Computed values

formula, symmetry, system, theory, remark, result, measured
Sc10CoRu, "P-1, No. 2", -, MACE-MPA-0 (machine-learned potential), without LO-TO splitting, top zone-centre optical mode 228 cm^-1, -
CsRb2ReO4, "I-4, No. 82", -, DFT-PBEsol, -, unit cell dimension a 6.487 angstrom; lattice parameter c 8.205 angstrom; density 5.329 g/cm3; avg. NN distance rNN 2.212 angstrom, -
Cd2Sc3AlO8, "R-3m, No. 166", -, DFT-r2SCAN, -, me* 0.36 m_0, -
MnCo5Tl6, Cmmm, -1% biaxial strain in the (001) plane, DFT-PBEsol, -, average DOS within approximately ±0.4 eV of the Fermi level 0.980 states/eV per atom; spin polarisation in the vicinity of the Fermi level -39.01 %; largest single-site spin moment (m_max) 3.541 μB; energy relative to the unstrained structure 1.263 meV atom⁻¹; mean in-plane stress (negative in compression) -1.264 GPa, -
V11Mo, Immm, -0.75% uniaxial strain along [010], DFT-HSE06, -, average DOS within approximately ±0.4 eV of the Fermi level 1.181 states/eV per atom, -
Ru2PtPdNi4, Pmm2, on the lattice of Fe2PtPdNi4, DFT-r2SCAN, -, average DOS within approximately ±0.2 eV of the Fermi level 1.560 states/eV per atom, -
InFeI3, "C2/m, No. 12", -, r2SCAN+rVV10, doubtful, me* 4.20 m_0, -
Mg2YSbO6, "R3, No. 146", applied [0001]–[1-100] shear of +3.6%, DFT-HSE06, -, avg. NN distance rNN 2.016 angstrom; minimum distance from Mg to its nearest neighbors 2.010 angstrom; maximum distance from Mg to its first-shell neighbors 2.273 angstrom, -
C11b Ti2Pd, -, +1% uniaxial strain parallel to [001], DFT-r2SCAN, -, average transverse strain -0.384 %, -
CaIr2In2, "I4/mmm, No. 139", "uniaxially strained by +3% along [001], zero transverse strain", DFT-PBEsol, -, "average DOS within approximately ±0.2 eV of the Fermi level 0.469 states/eV per atom; energy relative to the unstrained structure 9.845 meV atom⁻¹; σ (uniaxial, tension positive) 5.174 GPa", -
Ba3P2O8, "R-3m, No. 166", -, DFT-PBEsol, -, atomic volume 14.4 Å³/atom, volume = 14.54 Å³/atom (diffraction)
Pt4Au3, "R3, No. 146", in the unit cell of Pt4Cu3, DFT-HSE06, -, computed electronic band gap 0.00 eV, -
NbIrCo2, "Amm2, No. 38", +1% uniaxial strain parallel to [010], optB88-vdW, -, average DOS within approximately ±0.2 eV of the Fermi level 0.836 states/eV per atom, -
IrInF6, "R-3m, No. 166", -, optPBE-vdW, doubtful: it relaxed to a cell whose proportions differ from the given one's by over 8%, hole effective mass mh* harmonically averaged over directions 8.604 m_0, -
PuIn2, "Cmmm, No. 65", (100)-plane biaxial strain: +2.25%, DFT-HSE06, not the ground state; doubtful: the result may have an error that comes from the set-up or the analysis, largest single-site spin moment (m_max) 5.039 μB, -
PuCo2Si2, Fmmm, +2.25% uniaxial strain along [100], DFT-r2SCAN, -, total magnetic moment per atom 0.04 μ_B/atom, -
KOsF6, R-3, -, DFT-PBEsol, -, largest single-site spin moment (m_max) 2.074 μB; median optical excitation energy 9.514 eV, -
V2MoO8, "Cmm2, No. 35", "ε_biax = +2% in the (010) plane, all other strains zero", DFT-r2SCAN, -, hole effective mass mh* harmonically averaged over directions 2.105 m_0; energy relative to the unstrained structure 6.497 meV atom⁻¹; mean in-plane stress (negative in compression) 4.178 GPa, -
KHgCl3, "Pm-3m, No. 221", -, LDA+SOC, doubtful: it includes the strain energy of another functional's geometry, E_form -1.25 eV/atom, KHgCl3 (phase not stated): formation enthalpy = -671.1 kJ/mol
LiHg2AlSe4, "I-4, No. 82", -, DFT-r2SCAN, -, single-crystal elastic constant C33 57.05 GPa; single-crystal elastic constant C44 21.81 GPa; νH 0.333; polycrystalline longitudinal elastic wave velocity vl 3.336 km/s; polycrystalline transverse sound velocity 1.670 km/s; Debye temperature from elastic wave velocities 187.9 K, -
TaSnS2Se2, "P-3m1, No. 164", -, rVV10, -, unit cell dimension a 3.647 angstrom; lattice parameter c 12.08 angstrom; density 6.229 g/cm3; avg. NN distance rNN 2.627 angstrom, -
Cd2Sn3O8, "C2/m, No. 12", -, DFT-r2SCAN, -, computed minimum vertical band gap 1.832 eV, -
ZnSnN2, "P21/c, No. 14", -, rVV10, doubtful: it includes the strain energy of another functional's geometry, E_form 0.07 eV/atom, -
RuCo3GeSi3, R3, -2% biaxial strain in the (0001) plane, DFT-r2SCAN, -, total magnetic moment per atom 0.14 μ_B/atom, -
HfPdCu, "I4mm, No. 107", (110)-plane biaxial strain: -1%, DFT-r2SCAN, -, (110) out-of-plane strain 0.598 %, -
Ba3La6CoRu2, "P-31m, No. 162", -, DFT-HSE06, -, E_form -0.10 eV/atom, -
Rh2CoPb, "I4/mmm, No. 139", -, vdW-DF2, -, computed electronic band gap 0.00 eV, -
PdCu2Al3, "P4/mmm, No. 123", -, r2SCAN-L, -, computed electronic band gap 0.00 eV, -
AgRh7, R-3m, -, SevenNet-l3i5 (machine-learned potential), -, compression modulus 211 GPa, -
Au2Sb3, "P63/mmc, No. 194", -, mBEEF, -, atomic volume 24.2 Å³/atom, -
Co5Ni, Cmmm, -0.8% uniaxial strain along [100], DFT-r2SCAN, -, maximum distance from Co to its first-shell neighbors 2.486 angstrom; average transverse strain 0.324 %, -
V8Cr, "I4/mmm, No. 139", in the unit cell of Ti8Cr, DFT-PBEsol, -, computed electronic band gap 0.00 eV, -